Computed values

In the lab, unstrained W0.5Mo0.5Se2 (alloy, P63/mmc) shows a smallest direct gap of 1.56 eV (optical absorption at room temperature).
Task: estimate the HSEsol result for ordered W0.5Mo0.5Se2 in Pmmn, No. 59 ((010) biaxial strain, ε = +1%).
Answer: calculated smallest direct gap 1.647 eV

Q: What does GGA-PBEsol give for Li2PbHfSe4 in Pmm2, No. 25 (at p = 2 GPa) (remark: doubtful: the gap is so narrow that the bands may be inverted)?
A: The electron band mass is 0.41 m0.

Q: What does PBE+D3(BJ) give for HfZrSnS6 in P3m1, No. 156?
A: The directional harmonic mean hole mass ⟨1/mh*⟩⁻¹ is 0.731 m0.

Q: What does LDA give for IrNi3CuAl5 in P4mm, No. 99?
A: The calculated band gap is 0.00 eV.

When unstrained PbSnO3 (Fd-3m) is measured, the band gap is 2.8 eV (powder, UV-vis diffuse reflectance).
Q: What does HSE give for PbSnO3 in Amm2, No. 38 ((010) in-plane biaxial strain of +2.25%, no out-of-plane cell relaxation)?
A: The calculated smallest direct gap is 2.799 eV.

Q: What does rev-vdW-DF2 give for CrSnTe3 in R-3, No. 148?
A: The net magnetization is 0.60 μB/atom.

Task: estimate the optB88-vdW result for ordered Ge0.625Si0.375 in Cm, No. 8.
Answer: calculated band gap 0.24 eV

Q: What does MACE-MPA-0 (machine-learned potential) give for Mn3SeTe2 in P-3m1, No. 164 (remark: without LO-TO splitting)?
A: The ω_max(Γ) is 160 cm⁻¹.

Task: estimate the GGA-PBEsol result for YScAlN3 in P3m1, No. 156 ((10-10) biaxial strain, ε = -2.4%).
Answer: c 7.516 Å, density ρ 5.154 g/cm3, avg. NN distance rNN 2.161 Å, smallest first-neighbour distance of aluminum 2.083 Å, longest Al bond length in the first coordination shell 2.230 Å and relative change in the (10-10) interplanar spacing 1.782 %

Q: What does GGA-PBEsol give for ScPb2TaO6 in Pmm2 (+1% biaxial strain in the (001) plane, other dimensions held)?
A: The energy relative to the unstrained structure is 2.523 meV atom⁻¹ and the direction-averaged in-plane stress σip (positive for tension) is 3.326 GPa.

Q: What does GGA-PBE give for ordered Ga0.4Al0.6P0.4As0.6 in R3m, No. 160?
A: The directional harmonic mean hole mass ⟨1/mh*⟩⁻¹ is 0.210 m0.

Task: estimate the LAK result for CdI2-type ZrSe2 (remark: doubtful: it includes the strain energy of another functional's geometry).
Answer: energy per atom referenced to the P21/c structure -136.4 meV atom⁻¹

Q: What does GGA-PBEsol give for VNiP in F-43m, No. 216?
A: The lowest ω_opt(Γ) (< 0 if imaginary) is 264.4 cm⁻¹.

Task: estimate the SevenNet-0 (machine-learned potential) result for MoSn3S7Te in R3m, No. 160.
Answer: Hill shear modulus 13.44 GPa, polycrystalline Young's modulus (Hill) 35.01 GPa, c11 45.97 GPa, c12 19.42 GPa, c13 19.38 GPa and c33 58.16 GPa

Q: What does EAM (force field) give for CoNiCu in I4mm, No. 107 (ε_[110] = +1%, uniaxial)?
A: The energy relative to the unstrained structure is 0.381 meV atom⁻¹ and the uniaxial tensile stress (negative in compression) is 1.093 GPa.

Task: estimate the GGA-PBEsol result for TiVS2Se2 in P2/m, No. 10.
Answer: calculated band gap 0.00 eV